DFT results

PET-OMAD-S+D3(BJ) (machine-learned potential) predicts that triclinic C$_{9}$H$_{11}$ClN$_{2}$O [P$\bar{1}$] (at 0.5 GPa) has a cell volume per atom of 9.1 Å³/atom. Experiment gives C9H11ClN2O (P-1) at ambient pressure a volume of 10.41 Å³/atom (293 K, diffraction). HSE06 gives trigonal Ag$_{3}$RhCo$_{6}$ [P3m1] (remark: doubtful) a cell volume per atom of 14.2 Å³/atom. PBEsol gives trigonal Ni$_{8}$AuInSn$_{2}$ [P3m1] (at 8 GPa) a cell volume per atom of 12.7 Å³/atom. rVV10 predicts that monoclinic C$_{3}$H$_{5}$AuClN [P2$_{1}$/m] (at 0.5 GPa) has a cell volume per atom of 11.7 Å³/atom. PBEsol predicts that monoclinic Sr$_{2}$MgGeN [P2$_{1}$/m] has a cell volume per atom of 23.2 Å³/atom. PET-OMAD-S (machine-learned potential) gives orthorhombic Ti$_{2}$BiSb$_{3}$ [Fmm2] (-0.5% biaxial strain in the (001) plane) a cell volume per atom of 21.5 Å³/atom. TM gives thortveitite-type In$_{2}$Ge$_{2}$O$_{7}$ (-3.6% biaxial strain in the (100) plane) (remark: doubtful: the cell may not be fully relaxed) a cell volume per atom of 12.6 Å³/atom. When unstrained In2Ge2O7 (C2/m) is measured, the volume is 12.73 Å³/atom (300 K, diffraction). HSE06 predicts that Li2CaGeSe4 [I-42m] has a cell volume per atom of 23.0 Å³/atom. r²SCAN predicts that triclinic Sn$_{4}$SiCGe$_{4}$ [P1] (+1% biaxial strain in the (001) plane) has a cell volume per atom of 24.2 Å³/atom. r2SCAN0 gives trigonal Mg$_{3}$Cd$_{3}$S$_{4}$Se$_{2}$ [P3m1] a cell volume per atom of 24.9 Å³/atom. PBEsol gives Ni2AgSn [Amm2] a cell volume per atom of 14.3 Å³/atom. PBEsol gives Au4AgSb [Cmmm] a cell volume per atom of 18.3 Å³/atom. PET-OMat-S (machine-learned potential) predicts that tetragonal Ag$_{5}$Li$_{4}$ [I4/mmm] has a cell volume per atom of 17.9 Å³/atom. MACE-MPA-0 (machine-learned potential) gives trigonal CoCu [P3m1] a cell volume per atom of 11.4 Å³/atom. PBEsol predicts that tetragonal MgSnO$_{3}$ [P4mm] has a cell volume per atom of 13.7 Å³/atom. r²SCAN predicts that rhombohedral In$_{2}$S$_{3}$ [R$\bar{3}$c] (+0.75% uniaxial strain along [0001]) has a cell volume per atom of 22.4 Å³/atom. When unstrained In2S3 (R-3c) is measured, the volume is 21.83 Å³/atom (diffraction).